Simulation summary

With hybrid DFT (HSE06), we obtain for ordered Ta$_{0.5}$Nb$_{0.5}$W$_{2}$ in P$\bar{3}$m1 (remark: without LO-TO splitting) a top zone-centre optical mode of 270 cm^-1.

With DFT (PBEsol), we obtain for SrCaCdAsSb in Cmc21 (+1% uniaxial strain along [100]) a volume per atom of 28.5 Å³/atom.

With hybrid DFT (HSE06), we obtain for NaBHfO$_{4}$ in I$\bar{4}$ (on the lattice of NaBTiO4) a calculated E$_{g}$^dir of 6.400 eV.

With hybrid DFT (HSE06), we obtain for Ca$_{4}$PAsI$_{2}$ in P2/m a Debye temperature from elastic constants of 258.2 K.

Calculations on AuNaRb$_{3}$ICl$_{2}$ in Pm (+2.25% shear strain between [100] and [010]) with DFT (PBEsol) (remark: without LO-TO splitting) yield a top zone-centre optical mode of 149 cm^-1.

With DFT (r2SCAN), we obtain for AlB$_{5}$N$_{6}$ in P3m1 a calculated electronic band gap of 3.99 eV.

Calculations on titanium aluminum oxide (Ti$_{6}$Al$_{2}$O) in P$\bar{3}$m1 (on the lattice of Ti6In2O) with DFT (r2SCAN) (remark: without LO-TO splitting) yield a top zone-centre optical mode of 429 cm^-1.

Calculations on La$_{4}$Te$_{3}$SeS$_{3}$ in C2 with hybrid DFT (HSE06) yield a calculated electronic band gap of 2.48 eV.

With PET-OMat-S (machine-learned potential), we obtain for Ba2Cd6BiSb in Amm2 a compression modulus of 35 GPa.

Calculations on ordered Cu$_{2}$Sn$_{0.5}$Si$_{0.5}$S$_{3}$ in Cm (-2.4% biaxial strain in the (001) plane) with r2SCAN+D3(BJ) yield a volume per atom of 17.8 Å³/atom.

With hybrid DFT (HSE06), we obtain for PbSi$_{4}$C$_{5}$ in I$\bar{4}$ a calculated E$_{g}$^dir of 3.285 eV.

Calculations on arsenic selenide (As$_{2}$Se$_{3}$) in C2/m (-1.5% uniaxial strain along [010], other dimensions held) with rev-vdW-DF2 yield a calculated E$_{g}$^dir of 0.647 eV. In the lab, unstrained As2Se3 (phase not stated) shows a smallest direct gap of 2.2 eV (single crystal, optical absorption and photoconduction).

With r2SCAN+rVV10, we obtain for NiAu2F8 in C2/m a ρ$_{calc}$ of 6.907 g/cm^3, a mean nearest-neighbor separation of 1.936 Å, an a of 8.814 Å, a lattice parameter b of 6.388 Å, a unit-cell parameter c of 5.279 Å and a lattice angle β of the conventional cell of 102.0 deg.

With DFT (PBEsol), we obtain for Nb$_{2}$CuAg$_{3}$ intermetallic in P$\bar{6}$m2 an isotropic aggregate V$_{P}$ of 5.121 km s⁻¹, a transverse wave speed c$_{T}$ in a polycrystalline solid of 2.701 km s⁻¹ and a Debye temperature from elastic constants of 357.7 K.

Calculations on Na2LiGaI4 in I4/mmm with DFT (PBEsol) yield a conduction-band effective mass of 0.25 mₑ.

With DFT (PBEsol), we obtain for Zr4Si2CN in P-3m1 a minimum optical phonon frequency ω$_{min}$ at the Γ point (imaginary modes negative) of 86.97 cm^-1.

With DFT (LDA), we obtain for PbSi$_{3}$C$_{3}$Sn in Pm (-1% biaxial strain in the (001) plane) a volume per atom of 14.9 Å³/atom.

With DFT (PBEsol), we obtain for NaLiIn2O4 in I-4 a ΔH$_{f}$ of -1.60 eV per atom.

Calculations on CaF2 in Fm-3m (-1% uniaxial strain along [110]) with DFT (r2SCAN) yield a ρ$_{calc}$ of 3.235 g/cm^3, a mean nearest-neighbor separation of 2.344 Å, a shortest Ca–X distance (X in the first shell) of 2.344 Å, a first-shell Ca bond distance (max.) of 2.361 Å and an avg. transverse strain ε$_{T}$ of 0.314 %. When unstrained CaF2 (cubic, Fm-3m) is measured, the density is 3.18 g/cm³ (293 K).

Calculations on kotulskite (palladium monotelluride) in P6$_{3}$/mmc (+2.4% biaxial strain in the (10-10) plane) with hybrid DFT (HSE06) yield a calculated electronic band gap of 0.00 eV. In the lab, unstrained PdTe (P63/mmc) shows a band gap of 0 eV (a metal, no gap).

Calculations on LiZnSb in F-43m with PET-MAD-S 1.6 (machine-learned potential) yield a volume per atom of 21.1 Å³/atom.

With SevenNet-l3i5 (machine-learned potential), we obtain for Mg2SiO4 in Fd-3m (+1% biaxial strain in the (110) plane) an elastic strain energy of 2.103 meV atom⁻¹ and a ⟨σ$_{∥}$⟩ (tension positive) of 3.463 GPa.

With hybrid DFT (HSE06), we obtain for GaBNP in Pmc2$_{1}$ a ΔH$_{f}$ of -0.33 eV per atom.

Calculations on lanthanum aluminum selenide (LaAlSe$_{2}$) in P2$_{1}$ (on the lattice of LaGaSe2) with DFT (r2SCAN) yield a minimum optical phonon frequency ω$_{min}$ at the Γ point (imaginary modes negative) of 71.60 cm^-1.